GGA-PBEsol predicts that ordered Cd0.25Mg0.25Zn0.5S in P3m1 has a volume of 21.4 Å³ per atom.
DFT-LDA gives In2GaAlAs2P2 in Pmm2 (2 + 2 superlattice) a volume of 23.5 Å³ per atom.
r²SCAN predicts that ordered Ga0.75Al0.25P0.5As0.5 in Cm has a volume of 21.5 Å³ per atom.
DFT-LDA predicts that CuNiInSb in Pm (1/1 superlattice) has a volume of 16.3 Å³ per atom.
r²SCAN gives TiMo2RuN2 in Imm2 a volume of 11.8 Å³ per atom.
DFT-LDA gives ordered Sr0.5Ba0.5HfO3 in P4/mmm a volume of 13.7 Å³ per atom.
PET-OMat-S (machine-learned potential) gives Ag2YInTe4 in P2221 (2 + 2 superlattice) a volume of 36.3 Å³ per atom.
GGA-PBEsol gives ordered GaSb0.5As0.5 in Pmn21 (4/4 superlattice) a volume of 25.5 Å³ per atom.
PET-OMAD-S (machine-learned potential) gives CsInCl3 in Fm-3m a volume of 32.2 Å³ per atom.
GGA-PBE gives IrPt in P-3m1 (2 + 2 superlattice) a volume of 15.1 Å³ per atom.
SevenNet-0 (machine-learned potential) gives FeCoPdPtB4 in Pm (1/1 superlattice) (remark: doubtful: it relaxed to a cell whose proportions differ from the given one's by over 8%) a volume of 9.6 Å³ per atom.
DFT-LDA predicts that Na2SiO3 in Cmc21 has a volume of 12.3 Å³ per atom. As measured, it has a volume of 12.58 Å³/atom (diffraction).
DFT-LDA predicts that orthorhombic SnS in Pnma has a volume of 23.2 Å³ per atom. Experiment gives it a volume of 24.19 Å³/atom (diffraction).
r²SCAN gives ordered Ba0.5Sr0.5Cd2As2 in P-3m1 (2/2 superlattice) a volume of 26.8 Å³ per atom.
PET-OMAD-S (machine-learned potential) predicts that GaP in R-3m has a volume of 20.1 Å³ per atom. In experiments on GaP (F-43m), the volume is 20.24 Å³/atom (diffraction).
GGA-PBEsol gives alpha-W a volume of 15.7 Å³ per atom. Experimentally, W (Im-3m) has a volume of 15.85 Å³/atom (diffraction).